monoclinic Rb2SrCd2S4 (space group C2/m), (001) plane strained biaxially by -1% by DFT (PBEsol) → V/N 27.5 Å3/atom
tetragonal Ir2CoAl3 (space group P4/mmm) by DFT (PBEsol) → V/N 12.7 Å3/atom
GaAl4P5 (space group I-4), +0.8% biaxial strain in the (001) plane by GFN1-xTB (tight binding) → V/N 21.8 Å3/atom
tetragonal LiAgAl2Se4 (space group I-4) by HSE06 hybrid DFT → V/N 24.0 Å3/atom
trigonal RbMgInBr6 (space group P312) by PBEsol+D3(BJ) → V/N 32.6 Å3/atom
SnCd4Se5 (space group I-4) by PET-MAD-S 1.6 (machine-learned potential) → V/N 30.6 Å3/atom
orthorhombic BaTi2N3 (space group Immm) by r2SCAN meta-GGA → V/N 13.4 Å3/atom
tetragonal HfMnAu4 (space group P4/mmm), under an applied pressure of 16 GPa by HSE06 hybrid DFT → V/N 16.3 Å3/atom
NiAs-type ScTe (space group P63/mmc), -1% uniaxial strain along [1-100] by HSE06 hybrid DFT → V/N 25.2 Å3/atom
rhombohedral RuNi (space group R-3m) by TM → V/N 12.2 Å3/atom
Na2CuPS4 (space group I-42m) by PET-OMat-S (machine-learned potential) → V/N 22.1 Å3/atom
fcc Ca (space group Fm-3m), uniaxial strain ε = -1.5% along [111] by DFT-LDA → V/N 37.6 Å3/atom; vs observed: unstrained Ca (Fm-3m): volume = 43.63 Å³/atom (299 K, diffraction)